Calculated properties

Task: estimate the LDA (VWN) result for trigonal EuCd<sub>2</sub>As<sub>2</sub> [P-3m1] (at the lattice parameters of BaCd<sub>2</sub>As<sub>2</sub>).
Answer: magnetic moment 1.4 μB per atom
In experiments on unstrained EuCd2As2 (trigonal layered, P-3m1), the saturation moment per atom is 1.4 μB (4 K, magnetometry).

Q: What does PBE+D3(BJ) give for monoclinic BiSbSeTe<sub>2</sub> [P2<sub>1</sub>/m] (ε<sub>biax</sub> = +2.4% in the (010) plane, all other strains zero) (remark: without LO-TO splitting)?
A: The highest zone-center phonon is 168 cm⁻¹.

Q: What does HSEsol give for trigonal SnReS<sub>3</sub>Se [P3m1]?
A: The magnetic moment is 0.5 μB per atom.

Task: estimate the SevenNet-l3i5 (machine-learned potential) result for brannerite-type ThTi<sub>2</sub>O<sub>6</sub> (+1% strain applied along the [001] axis).
Answer: energy relative to the unstrained cell 0.850 meV/atom and uniaxial stress, positive in tension 2.050 GPa

Q: What does rev-vdW-DF2 give for monoclinic YScGa<sub>4</sub>N<sub>6</sub> [Cm] ((001) biaxial strain, ε = +1.2%)?
A: The calculated smallest direct gap is 2.399 eV.

Task: estimate the DFT (PBE) result for HfMoN2 [P-6m2].
Answer: formation energy -0.9 eV per atom

Task: estimate the DFT (PBE) result for trigonal ordered Nb<sub>0.5</sub>Ta<sub>0.5</sub>N [P-3m1].
Answer: density of states within about 0.2 eV of the Fermi level 0.262 states/eV per atom and mean Fermi velocity 4.641 10⁵ m/s

Task: estimate the DFT (PBE) result for tetragonal Ba<sub>2</sub>TiSnO<sub>6</sub> [P4/mmm] ((110) biaxial strain, ε = -3%).
Answer: strain normal to the (110) plane 1.841 %

Q: What does PBE0@PBE give for rhombohedral ordered Al<sub>1.5</sub>Ga<sub>0.5</sub>O<sub>3</sub> [R3]?
A: The calculated band gap is 7.4 eV.
In experiments on Al1.5Ga0.5O3 (alloy, R-3c), the band gap is 7.88 eV (film, XPS energy-loss onset).

Task: estimate the DFT (PBEsol) result for LuZnFeO4 [R3m].
Answer: lattice constant a 3.365 Å, lattice constant c 25.03 Å, density 7.312 g/cm³ and mean distance to the nearest neighbour 1.960 Å

Q: What does MACE-MPA-0 (machine-learned potential) give for PbSi2Ge3 [Cm] (on the lattice of SnSi2Ge3)?
A: The bulk modulus is 68 GPa.

Task: estimate the DFT (PBEsol) result for orthorhombic Pb<sub>2</sub>SbTaO<sub>6</sub> [Amm2].
Answer: volume 15 Å³ per atom

Q: What does PET-MAD-S 1.6 (machine-learned potential) give for orthorhombic YScAl<sub>2</sub>N<sub>4</sub> [Cmmm]?
A: The volume is 11 Å³ per atom.

Task: estimate the DFT (PBE) result for cubic ZrZn<sub>3</sub> [Pm-3m].
Answer: density 7.061 g/cm³, mean distance to the nearest neighbour 2.880 Å, lattice constant a 4.073 Å and mean distance from the Zn site to its 12 nearest neighbours 2.880 Å

Task: estimate the r²SCAN+rVV10 result for hexagonal ordered In<sub>0.5</sub>Ga<sub>0.5</sub>Te [P6<sub>3</sub>mc].
Answer: volume 33 Å³ per atom

Q: What does SevenNet-0 (machine-learned potential) give for cubic CoTa<sub>2</sub> [Fm-3m] (at the lattice parameters of CoCu<sub>2</sub>) (remark: without LO-TO splitting)?
A: The highest zone-center phonon is 206 cm⁻¹.

Task: estimate the PET-OMat-S+D3(BJ) (machine-learned potential) result for monoclinic WMoSSe<sub>3</sub> [Cm] ((100) biaxial strain, ε = -1.6%).
Answer: energy relative to the unstrained cell 7.197 meV/atom and mean in-plane stress, positive in tension -3.802 GPa

Task: estimate the DFT (PBEsol) result for monoclinic IrPt<sub>2</sub>NiSi<sub>4</sub> [Pm] ((010) biaxial strain, ε = -0.5%).
Answer: lattice constant a 5.354 Å, lattice constant b 3.529 Å, lattice constant c 5.867 Å, density 11.29 g/cm³, mean distance to the nearest neighbour 2.364 Å and shortest distance from Pt to its first shell of neighbours 2.404 Å

Task: estimate the DFT (r2SCAN) result for cubic AlN [F-43m] (+1% strain applied along the [001] axis).
Answer: volume 10 Å³ per atom
Experiment gives unstrained AlN (P63mc) a volume of 10.43 Å³/atom (diffraction).

Q: What does PBE+U give for CdCo2B2O7 [R3c]?
A: The magnetic moment is 0.2 μB per atom.

Task: estimate the DFT (PBEsol) result for rhombohedral In<sub>4</sub>Ga<sub>3</sub>Sb<sub>6</sub>As [R3m].
Answer: formation energy -0.1 eV per atom

Task: estimate the DFT (PBE) result for monoclinic Ti<sub>3</sub>CN<sub>2</sub> [P2<sub>1</sub>/m].
Answer: density of states within about 0.4 eV of the Fermi level 0.364 states/eV per atom

Task: estimate the MACE-MPA-0+D3(BJ) (machine-learned potential) result for rhombohedral NaLiTaNbS<sub>6</sub> [R3].
Answer: elastic constant C11 65.24 GPa, elastic constant C12 44.25 GPa, elastic constant C13 32.77 GPa, elastic constant C33 85.03 GPa and elastic constant C44 -9.41 GPa

Task: estimate the DFT (PBEsol) result for tetragonal Cs<sub>2</sub>NaScCl<sub>6</sub> [P4/mmm] (8 GPa) (remark: doubtful).
Answer: hole mass (harmonic mean over directions) 1.703 m_e

Task: estimate the GW (G0W0 from PBE) result for trigonal HfSnS<sub>2</sub>Se<sub>2</sub> [P3m1] (-2.25% strain applied along the [11-20] axis).
Answer: calculated smallest direct gap 2.006 eV

Task: estimate the DFT (LDA) result for a sheet of Ta3MoSe8.
Answer: mean distance to the nearest neighbour 2.516 Å, height between the outermost atoms 3.605 Å, lattice constant a 3.362 Å, lattice constant b 11.58 Å and mean distance from the Mo site to its 6 nearest neighbours 2.567 Å

Task: estimate the DFT (r2SCAN) result for FePd [R-3m].
Answer: magnetic moment 1.7 μB per atom
Measurements on FePd (disordered fcc, Fm-3m) find a saturation moment per atom of 1.5 μB (298 K, atomically disordered).

Task: estimate the MACE-MPA-0 (machine-learned potential) result for rhombohedral GaAlPSb [R3m].
Answer: volume 25 Å³ per atom

Q: What does DFT (PBEsol) give for monoclinic IrCoNi<sub>2</sub>Si<sub>4</sub> [Pm]?
A: The volume is 12 Å³ per atom.

Task: estimate the vdW-DF-cx result for ordered Ba0.5Sr0.5HfO3 [No. 225] ((001) in-plane biaxial strain of -1.5%).
Answer: calculated band gap 3.6 eV

Task: estimate the DFT (PBEsol) result for trigonal LaYO<sub>3</sub> [P3m1] (-2% strain applied along the [0001] axis) (remark: doubtful).
Answer: electron effective mass 1.10 electron masses

Task: estimate the DFT (PBE) result for tetragonal SnSb [P4/mmm] (+0.75% strain applied along the [110] axis).
Answer: volume 30 Å³ per atom
In experiments on unstrained SnSb (Fm-3m), the volume is 28.79 Å³/atom (diffraction).